Simulation summary

- CaSi<sub>2</sub>Ge<sub>2</sub> (#164): DFT-PBE theoretical band gap 0.00 eV
- ordered Ga<sub>0.5</sub>Al<sub>0.5</sub>N (#156), (0001) biaxial strain, ε = +3%: GW (G0W0 from PBE) theoretical band gap 3.82 eV
- HfPtSi (F-43m): DFT-HSE06 theoretical band gap 1.76 eV
- Ca<sub>3</sub>BN<sub>3</sub> (#123), (001) biaxial strain, ε<sub>∥</sub> = -3.6%, ε<sub>⊥</sub> = 0: PBE+rVV10L theoretical band gap 0.43 eV
- Ge3Si (P3m1), -3% biaxial strain in the (0001) plane: DFT-PBEsol theoretical band gap 0.00 eV
- alpha-gallium(III) nitride, constrained to the AlN lattice: GW (G0W0 from PBE) theoretical band gap 3.75 eV [measured: unstrained GaN (2H, P63mc): band gap = 3.39 eV (direct)]
- NbTiMo (#107): DFT-PBEsol theoretical band gap 0.00 eV
- fcc iridium, (001) biaxial strain, ε = -1.5%: DFT (LDA) theoretical band gap 0.00 eV [measured: unstrained Ir (fcc, Fm-3m): band gap = 0 eV (a metal, no gap)]
- In4P3As (P-4m2): DFT-PBEsol theoretical band gap 0.30 eV
- GaAl<sub>2</sub>P<sub>3</sub> (#156): GW (G0W0 from LDA) theoretical band gap 2.24 eV
- rock-salt CsF (Fm-3m): HSE06@PBE theoretical band gap 7.51 eV [measured: band gap = 9.8 eV (rock salt, mostly low-temperature values)]
- 3R-silver indium oxide, (0001) biaxial strain, ε = +2.4%: AM05 theoretical band gap 0.17 eV [measured: unstrained AgInO2 (3-layer polytype, R-3m): band gap = 2.05 eV (powder, diffuse reflectance)]
- CaF2 (Fm-3m), +2% biaxial strain in the (111) plane, other dimensions held: DFT-PBEsol theoretical band gap 6.98 eV [measured: unstrained CaF2 (Fm-3m): band gap = 11.8 eV (indirect)]
- SiGe (P-3m1), +3% biaxial strain in the (0001) plane, other dimensions held: DFT-HSE06 theoretical band gap 0.28 eV [measured: Si0.5Ge0.5 (alloy, amorphous): optical gap = 1.45 eV (film, hydrogenated a-Si,Ge:H, about 50 at.% Ge, glow discharge, Tauc plot)]
- villiaumite (sodium fluoride), at p = 3 GPa: HSE06@PBE theoretical band gap 8.84 eV [measured: NaF (NaCl structure, Fm-3m) at ambient pressure: band gap = 11.6 eV]
- MoW2 (I4/mmm): SCAN theoretical band gap 0.00 eV